* ZrTaW2Si8 in C222, no. 21: DFT (r2SCAN) cell volume per atom 15 Å³/atom
* PtS2 in P-3m1: PET-OMat-S+D3(BJ) (machine-learned potential) cell volume per atom 17 Å³/atom; vs measured: volume = 18.26 Å³/atom (diffraction)
* Cu: DFT (PBEsol) cell volume per atom 11 Å³/atom; vs measured: volume = 11.81 Å³/atom (diffraction)
* LiO4I in I4_1/a, no. 88: PBE+D3(BJ) cell volume per atom 12 Å³/atom; vs measured: LiO4I (P21/c): volume = 14.40 Å³/atom (diffraction)
* B2 IrAl in Pm-3m: DFT (PBEsol) cell volume per atom 13 Å³/atom
* MgPbSSe in R3m: PET-OMat-S (machine-learned potential) cell volume per atom 24 Å³/atom
* WMoO6 in Pm, no. 6: vdW-DF-C09 cell volume per atom 12 Å³/atom
* AlBNAs in P-6m2, no. 187: r2SCAN+rVV10 cell volume per atom 16 Å³/atom
* HfZrSiN4 in I2_12_12_1, no. 24: MACE-MPA-0 (machine-learned potential) cell volume per atom 13 Å³/atom
* rock-salt GeTe: DFT (PBEsol) cell volume per atom 26 Å³/atom; vs measured: volume = 26.81 Å³/atom (diffraction)
* Pd6Si2Ge in P-6, no. 174: DFT (PBEsol) cell volume per atom 14 Å³/atom
* K3TeH in Pm-3m: PBE+D3(BJ) cell volume per atom 29 Å³/atom
* InGaAs2 in Cm, no. 8: DFT (PBE) cell volume per atom 27 Å³/atom
* ScY2AlO6 in P-6m2, no. 187: DFT (PBE) cell volume per atom 13 Å³/atom
* Cs2PbSnI5Cl in Pmmm, no. 47: PET-OMat-S (machine-learned potential) cell volume per atom 49 Å³/atom
* Sn4Si7Ge in Cm, no. 8: PET-MAD-S 1.6 (machine-learned potential) cell volume per atom 25 Å³/atom
* CuAu-ordered Ga2AsP in P-4m2: MS2 cell volume per atom 22 Å³/atom
* Al2MgO4 spinel in Fd-3m: DFT-LDA cell volume per atom 9 Å³/atom; vs measured: volume = 9.42 Å³/atom (diffraction)
* CaCd2As2 in P-3m1, no. 164: PET-OMAD-S+D3(BJ) (machine-learned potential) cell volume per atom 22 Å³/atom; vs measured: volume = 23.99 Å³/atom (diffraction)
* BeZn3S3Te in R3m, no. 160: DFT (PBEsol) cell volume per atom 20 Å³/atom
* NaLi7O4 in P-43m, no. 215: DFT (PBE) cell volume per atom 9 Å³/atom
* ZrSiC2 in P6_3mc, no. 186: PET-OMat-S (machine-learned potential) cell volume per atom 14 Å³/atom
* TiFe3Co2 in Cmmm, no. 65: DFT (PBE) (remark: doubtful) cell volume per atom 12 Å³/atom
* MnFe2 in Cmmm, no. 65: MEAM (force field) cell volume per atom 12 Å³/atom